Simulation summary

Crystal	Space group	Case	expt.	Theory	Result
GeSi2	P2/m	Sn substituting for Si (next to 2 Ge and 2 Si), 1 in 16	-	DFT (r2SCAN)	lattice parameter a 6.808 angstrom; lattice parameter b 3.931 angstrom; length of lattice vector c 9.627 angstrom; average bond length at the dopant site (4 nearest neighbors) 2.534 angstrom; change in cell volume per atom 2.585 %
CrAl	Fd-3m	Fe substituting for Cr, 1 in 16	-	DFT (r2SCAN)	lattice parameter a 6.058 angstrom; average bond length at the dopant site (8 nearest neighbors) 2.598 angstrom; change in cell volume per atom 1.061 %
MgCoAs	Pnma	-	-	DFT (PBEsol)	lattice parameter a 6.395 angstrom; lattice parameter b 3.934 angstrom; length of lattice vector c 6.827 angstrom
ordered Sn$_{0.75}$Ge$_{0.25}$S$_{0.25}$Se$_{1.75}$	Cm	substitutional tellurium impurity at the selenium site (Te$_{Se}$) (site 6 of 7), 1 out of 21	-	r2SCAN+D3(BJ)	lattice parameter a 14.02 angstrom; lattice parameter b 3.762 angstrom; length of lattice vector c 13.02 angstrom; average bond length at the dopant site (3 nearest neighbors) 2.878 angstrom; change in cell volume per atom 1.349 %
MgNiP2O7	C2	N substituting for O (site 1 of 4), 1 in 21	-	DFT (r2SCAN)	lattice parameter a 6.434 angstrom; lattice parameter b 8.245 angstrom; length of lattice vector c 4.500 angstrom; average bond length at the dopant site (2 nearest neighbors) 1.596 angstrom; change in cell volume per atom 0.437 %
TaNbO$_{5}$	Cm	-	-	hybrid DFT (HSE06)	lattice parameter a 8.534 angstrom; lattice parameter b 6.674 angstrom; length of lattice vector c 5.800 angstrom; calculated density 4.707 g cm⁻³; ⟨d$_{NN}$⟩ 1.855 angstrom; average distance d$_{avg}$ from Nb to the 5 nearest atoms 1.919 angstrom
Sc$_{4}$Ir$_{2}$In	C2/m	-	-	DFT (r2SCAN)	lattice parameter a 8.093 angstrom; lattice parameter b 4.670 angstrom; length of lattice vector c 7.893 angstrom; calculated density 8.045 g cm⁻³; ⟨d$_{NN}$⟩ 2.739 angstrom; average distance d$_{avg}$ from In to the 14 nearest atoms 3.073 angstrom
CaFe$_{2}$Si$_{2}$	I4/mmm	-	a = 3.939 Å (powder X-ray diffraction)	DFT (r2SCAN)	lattice parameter a 3.853 angstrom; length of lattice vector c 10.51 angstrom
Cu3PS4	Pmn21	Sb substituting for S (site 1 of 3), 1 in 16	-	DFT (r2SCAN)	lattice parameter a 7.220 angstrom; lattice parameter b 6.392 angstrom; length of lattice vector c 6.107 angstrom; average bond length at the dopant site (4 nearest neighbors) 2.492 angstrom; change in cell volume per atom 2.775 %
HPb$_{2}$PF$_{10}$	P-1	-	-	r2SCAN+rVV10	lattice parameter a 4.528 angstrom; lattice parameter b 4.704 angstrom; length of lattice vector c 8.715 angstrom
CuInSi$_{2}$O$_{6}$	R3	substitutional silver impurity at the copper site (Ag$_{Cu}$), 1 out of 4	-	DFT (r2SCAN)	lattice parameter a 4.813 angstrom; length of lattice vector c 14.82 angstrom; average bond length at the dopant site (3 nearest neighbors) 2.207 angstrom; change in cell volume per atom 1.429 %
β-MoB2	R-3m	Cu substituting for Mo, 1 in 8	-	DFT (r2SCAN)	lattice parameter a 3.003 angstrom; length of lattice vector c 20.97 angstrom; average bond length at the dopant site (10 nearest neighbors) 2.391 angstrom; change in cell volume per atom -0.218 %
SiN$_{2}$	Pa-3	substitutional nickel impurity at the nitrogen site (Ni$_{N}$), 1 out of 32	-	DFT (r2SCAN)	lattice parameter a 4.483 angstrom; ⟨d$_{NN}$⟩ at the dopant site 1.747 angstrom; change in cell volume per atom 2.928 %
EuLaI4	C2/c	S substituting for I (site 2 of 2), 1 in 16	-	DFT (PBEsol)	lattice parameter a 9.959 angstrom; lattice parameter b 14.46 angstrom; length of lattice vector c 7.354 angstrom; average bond length at the dopant site (4 nearest neighbors) 2.860 angstrom; change in cell volume per atom -1.858 %
ScV$_{3}$Ru$_{4}$	P4/mmm	substitutional manganese impurity at the vanadium site (Mn$_{V}$) (site 2 of 3), 1 out of 12	-	DFT (r2SCAN)	lattice parameter a 4.284 angstrom; length of lattice vector c 6.129 angstrom; average bond length at the dopant site (8 nearest neighbors) 2.739 angstrom; change in cell volume per atom 0.807 %
1T-silicon ditelluride	P-3m1	-	-	r2SCAN+D3(BJ)	lattice parameter a 3.780 angstrom; length of lattice vector c 6.739 angstrom